1. triclinic CuMg4O5 (P1): r2SCAN+U (remark: the magnetic order is undecided) max. atomic moment 0.72 μ_B, saturation magnetization 0.12 T
2. ZnIn2TiO6 (Pmmn), element: O, temperature: 1200, vacancies: 2: PET-MAD corrected by r2SCAN, by classical dynamics activation energy for O diffusion with 2% O vacancies from MD with a DFT-corrected potential 1.39 eV
3. B2O3 (P63/mcm): DFT-r2SCAN atomic volume 11.7 Å^3/atom [experimental value: B2O3 (P3121): volume = 9.05 Å³/atom (diffraction)]
4. hexagonal Co3Si(20-21) surface (P6_3/mmc): DFT-r2SCAN work function φ 4.58 eV